iron nickel oxide (FeNiO$_2$) (C2/m), uniaxial [010] strain of -1.5% by PBEsol (remark: doubtful) => electronic density of states near the Fermi level (within about 0.4 eV) 0.711 states/eV per atom
alpha-alane (AlH$_3$), under biaxial strain of -2.4% in the (0001) plane by PW91 => computed energy band gap 2.36 eV; vs experiment: unstrained AlH3 (R-3c): optical gap 3.72 eV (powder, UV-vis diffuse reflectance absorption edge)
SrPbHf2O6 (Pmm2) by mBJ (remark: doubtful) => conduction-band effective mass 0.95 m_0
geikielite (MgTiO$_3$) (R-3), at 6 gigapascals by PBE0 => computed energy band gap 6.06 eV; vs experiment: MgTiO3 (geikielite, R-3) at ambient pressure: band gap 3.7 eV
holmium vanadium rhodium boride (Ho$_3$V$_4$RhB$_2$) (P4/mbm) by PBE => a-axis lattice constant 10.07 Å, c-axis lattice parameter 3.343 Å
barium titanium tin oxide (Ba$_3$Ti$_2$SnO$_9$) (Cmmm), uniaxial [100] strain of -1.2% by rigid-ion Morse (force field) => strain energy 1.471 meV atom⁻¹, σ (uniaxial, tension positive) -3.006 GPa
ZrTi$_3$Si$_2$Ge$_2$ (Pm) by PET-OMat-S (machine-learned potential) => Hill shear modulus 72.46 GPa, Young's modulus (Voigt–Reuss–Hill average) 184.0 GPa, polycrystalline Poisson's ratio ν (Hill average) 0.270, longitudinal wave velocity of the polycrystalline aggregate 6.438 km/s, S-wave velocity of the polycrystalline material 3.615 km/s, Θ$_D$ (elastic) 472.1 K
Ga$_3$AsSb$_2$ (P3m1) by PBE+D4 (remark: doubtful) => electronic density of states near the Fermi level (within about 0.2 eV) 0.031 states/eV per atom